Calculated properties

## V3Ni2Si (Fd-3m, cubic)
PBEsol results
bulk modulus B_0: 207 GPa

## Ti7V17O56 (P-1, triclinic)
r2SCAN+U results
bulk modulus B_0: 20 GPa

## FeNi3As8 (P2/m)
r2SCAN results
bulk modulus B_0: 122 GPa

## ZrBeB (P63/mmc, hexagonal)
r2SCAN results
bulk modulus B_0: 177 GPa

## AuPO3 (Pnna, orthorhombic)
r2SCAN results
bulk modulus B_0: 23 GPa

## P2O5 (P21, monoclinic)
r2SCAN+rVV10 results
bulk modulus B_0: 31 GPa
experimental value: P2O5 (amorphous): bulk modulus 24.8 GPa (293 K)

## MnB3 (P-6m2, hexagonal)
r2SCAN results
bulk modulus B_0: 239 GPa

## LaTiRuO6 (P312, trigonal)
r2SCAN results
bulk modulus B_0: 149 GPa

## CuO2 (C2/c, monoclinic)
r2SCAN+U results
bulk modulus B_0: 125 GPa

## NaCl-type MnN
r2SCAN results
bulk modulus B_0: 204 GPa
experimental value: MnN (I4/mmm): bulk modulus 173 GPa (powder, X-ray diffraction in a diamond anvil cell)

## NaV(SO4)F2 (P21/c, monoclinic)
r2SCAN+U results
bulk modulus B_0: 48 GPa

## W6Mn23 (R-3m, rhombohedral)
r2SCAN results
bulk modulus B_0: 118 GPa

## FeInWO6 (P312, trigonal)
r2SCAN+U results
bulk modulus B_0: 178 GPa

## Mn3Ni2Be20Al5 (R3m, rhombohedral)
r2SCAN results
bulk modulus B_0: 128 GPa

## Ba8Cu3Nb5O24 (Amm2, orthorhombic)
r2SCAN results
bulk modulus B_0: 122 GPa

## Pt2Al3Si (P4/nmm, tetragonal)
r2SCAN results
bulk modulus B_0: 151 GPa

## CaF2 (P42/mnm, tetragonal)
r2SCAN results
bulk modulus B_0: 71 GPa
experimental value: CaF2 (fluorite, Fm-3m): bulk modulus 86.4 GPa

## LiFe(SO4)F (P-1, triclinic)
r2SCAN+U results
bulk modulus B_0: 72 GPa

## PbAlO(BO3) (Pnma)
r2SCAN+U+rVV10 results
bulk modulus B_0: 93 GPa

## ZnMoN2 (P63/mmc, hexagonal)
r2SCAN results
bulk modulus B_0: 276 GPa

## FeTaO4 (P21/c, monoclinic)
r2SCAN+U+rVV10 results
bulk modulus B_0: 76 GPa

## Mg4Co8Si16O39(CN)F9 (P1, triclinic)
r2SCAN+U+rVV10 results
bulk modulus B_0: 38 GPa

## Co4NiIr5 (Amm2)
r2SCAN results
bulk modulus B_0: 286 GPa

## Ru4O9 (C2/c, monoclinic)
r2SCAN results
bulk modulus B_0: 203 GPa